Crystal & Space group & Theory & Remark & Result & experiment \\
\hline
Al2CS & I-42d & DFT-HSE06 & - & calculated direct band gap 2.51 eV & - \\
In7VSe20 & P1 & DFT-HSE06 & - & calculated direct band gap 1.99 eV & - \\
Bi(TeO3)I & P21/c & HSE06+D3 & - & calculated direct band gap 3.46 eV; bandgap calculated with spin–orbit coupling (SOC) 2.91 eV; crystal density 7.06 g/cm^3; E_compound − E_competing phases 10 meV per atom & - \\
Ba2Mg3F10 & C2/m & DFT-HSE06 & - & calculated direct band gap 9.61 eV & - \\
CaTeO4 & P2/c & DFT-HSE06 & - & calculated direct band gap 3.89 eV & - \\
Gd(OH)2Cl & P21/m & DFT-HSE06 & - & calculated direct band gap 6.37 eV; bandgap calculated with spin–orbit coupling (SOC) 6.22 eV & - \\
BaSnO3 & R-3 & DFT-HSE06 & - & calculated direct band gap 4.88 eV; crystal density 6.27 g/cm^3; E_compound − E_competing phases 88 meV per atom & BaSnO3 (cubic perovskite, Pm-3m): smallest direct gap = 3.57 eV (single crystal, 300 K, STEM-EELS), density = 7.23 g/cm³ (calculated from measured lattice constant) \\
LiMn3O6 & Cm & DFT-r2SCAN & - & calculated direct band gap 1.13 eV & - \\
In4GeSe4 & Pa-3 & DFT-HSE06 & - & calculated direct band gap 1.52 eV; bandgap calculated with spin–orbit coupling (SOC) 1.40 eV & - \\
ZnIn2SnAs4 & I-42m & DFT-HSE06 & - & calculated direct band gap 0.49 eV; bandgap calculated with spin–orbit coupling (SOC) 0.37 eV & - \\
CaSnSe2 & R-3m & DFT-HSE06 & - & calculated direct band gap 1.46 eV; bandgap calculated with spin–orbit coupling (SOC) 1.40 eV & - \\
La10MgTi7O30 & P3 & DFT-HSE06 & - & calculated direct band gap 3.88 eV & - \\
Ga2Al4O9 & C2/m & DFT-HSE06 & - & calculated direct band gap 5.65 eV; bandgap calculated with spin–orbit coupling (SOC) 5.55 eV; crystal density 4.48 g/cm^3; E_compound − E_competing phases 9 meV per atom & - \\
NaNd(CO3)2 & Pmc21 & DFT-r2SCAN & 4f levels left out & calculated direct band gap 4.40 eV & - \\
Lu3Sb5O12 & I-43m & DFT-HSE06 & - & calculated direct band gap 4.24 eV; bandgap calculated with spin–orbit coupling (SOC) 4.20 eV & - \\
Ag2CdGeTeSe3 & P1 & DFT-HSE06 & - & calculated direct band gap 1.19 eV & - \\
Y3In2Ga3O12 garnet & - & DFT-HSE06 & - & calculated direct band gap 4.57 eV; bandgap calculated with spin–orbit coupling (SOC) 4.57 eV; crystal density 5.99 g/cm^3; E_compound − E_competing phases -9 meV per atom & Y3In2Ga3O12 (Ia-3d): band gap = 4.96 eV (powder, Cr3+-doped phosphor host) \\
Rb2TeSe4 & C2/m & r²SCAN+rVV10 & - & calculated direct band gap 1.30 eV & - \\
Bi3ScS6 & R-3 & DFT-HSE06 & - & calculated direct band gap 2.36 eV & - \\
Na2LaIO6 & R-3 & DFT-HSE06 & - & calculated direct band gap 4.94 eV; crystal density 4.91 g/cm^3; E_compound − E_competing phases 49 meV per atom & - \\
Rb2K2OBr2 & I4/mmm & DFT-HSE06 & - & calculated direct band gap 2.14 eV & - \\
ScWO4 & P-1 & DFT-HSE06 & - & calculated direct band gap 2.11 eV & - \\
Tl2ZnGeTe4 & I-42m & DFT-HSE06 & - & calculated direct band gap 0.92 eV; crystal density 6.93 g/cm^3; E_compound − E_competing phases 4 meV per atom & - \\
CsFeO2 & Fd-3m & r²SCAN+U & - & calculated direct band gap 3.97 eV & - \\